Calculated properties

At the PBEsol level, orthorhombic BaHN in Pnma (remark: doubtful) shows a one-third of the trace of the high-frequency dielectric tensor of 5.040 and a n_avg (long-wavelength limit, mean over directions) of 2.245.
According to r2SCAN+D4, CsCl in P63/mmc has a one-third of the trace of the high-frequency dielectric tensor of 2.351, a n_avg (long-wavelength limit, mean over directions) of 1.533 and an optical birefringence (extraordinary minus ordinary) of 0.025. Experiment gives CsCl (Pm-3m) an electronic permittivity of 2.62. Experiment gives CsCl (cubic, Pm-3m) a refractive index of 1.64 (single crystal, at 589 nm, 298 K).
According to GAM, rhombohedral cesium hexafluoroaurate(V) (CsAuF6) in R-3 (-2% biaxial strain in the (10-10) plane) has a one-third of the trace of the high-frequency dielectric tensor of 2.593 and a n_avg (long-wavelength limit, mean over directions) of 1.610.
At the r2SCAN level, tetragonal francium thallium niobium sulfide (FrTl2NbS4) in I-42m shows a one-third of the trace of the high-frequency dielectric tensor of 5.042, a n_avg (long-wavelength limit, mean over directions) of 2.245 and an optical birefringence (extraordinary minus ordinary) of -0.327.
According to r2SCAN+D3(BJ), tetragonal lithium silver gallium sulfide (LiAgGa2S4) in I-42m has a one-third of the trace of the high-frequency dielectric tensor of 5.333 and a n_avg (long-wavelength limit, mean over directions) of 2.309.
According to PBEsol, hexagonal CaHSCl in P63mc (on the lattice of SrHSCl) has a one-third of the trace of the high-frequency dielectric tensor of 2.842, a n_avg (long-wavelength limit, mean over directions) of 1.686 and an optical birefringence (extraordinary minus ordinary) of -0.138.
At the r2SCAN level, triclinic Ag2B2Se3S in P1 shows a one-third of the trace of the high-frequency dielectric tensor of 6.322 and a n_avg (long-wavelength limit, mean over directions) of 2.514.
At the r2SCAN level, rhombohedral Ca3SrN2F2 in R-3m shows a one-third of the trace of the high-frequency dielectric tensor of 4.083, a n_avg (long-wavelength limit, mean over directions) of 2.021 and an optical birefringence (extraordinary minus ordinary) of 0.001.
At the PBEsol level, triclinic AlInCdSe3Te in P1 (+3.6% uniaxial strain along [100], other dimensions held) (remark: doubtful) shows a one-third of the trace of the high-frequency dielectric tensor of 7.679 and a n_avg (long-wavelength limit, mean over directions) of 2.771.
According to HLE16, rhombohedral lithium sodium bismuth chloride (LiNa2BiCl6) in R3 has a one-third of the trace of the high-frequency dielectric tensor of 2.673, a n_avg (long-wavelength limit, mean over directions) of 1.635 and an optical birefringence (extraordinary minus ordinary) of -0.001.
At the r2SCAN+D3(BJ) level, Cs3PS3 in R3m (-0.75% uniaxial strain along [1-100]) shows a one-third of the trace of the high-frequency dielectric tensor of 3.698 and a n_avg (long-wavelength limit, mean over directions) of 1.923.
According to PBEsol, KTaO3 in Pm-3m (started as P4mm) has a one-third of the trace of the high-frequency dielectric tensor of 5.452, a n_avg (long-wavelength limit, mean over directions) of 2.335 and an optical birefringence (extraordinary minus ordinary) of 0.000. Measurements on KTaO3 (Pm-3m) find an electronic permittivity of 4.592 and a refractive index of 2.152 (single crystal, refractive index at 1539 nm).
At the r2SCAN+D3(BJ)-ATM level, trigonal magnesium cadmium zinc selenide (MgCd2Zn3Se6) in P3m1 (on the lattice of MgCd2Zn3S6) shows a one-third of the trace of the high-frequency dielectric tensor of 6.030 and a n_avg (long-wavelength limit, mean over directions) of 2.455.
At the r2SCAN level, monoclinic BeCsBrCl2 in Cc shows a one-third of the trace of the high-frequency dielectric tensor of 2.556 and a n_avg (long-wavelength limit, mean over directions) of 1.599.
According to r2SCAN, BaSrPb4Te6 in C2/m (-1.2% uniaxial strain along [010]) has a one-third of the trace of the high-frequency dielectric tensor of 12.76 and a n_avg (long-wavelength limit, mean over directions) of 3.572.
At the r2SCAN level, tetragonal ordered Cd0.5Hg0.5S in I-42d (remark: doubtful) shows a one-third of the trace of the high-frequency dielectric tensor of 7.373 and a n_avg (long-wavelength limit, mean over directions) of 2.715.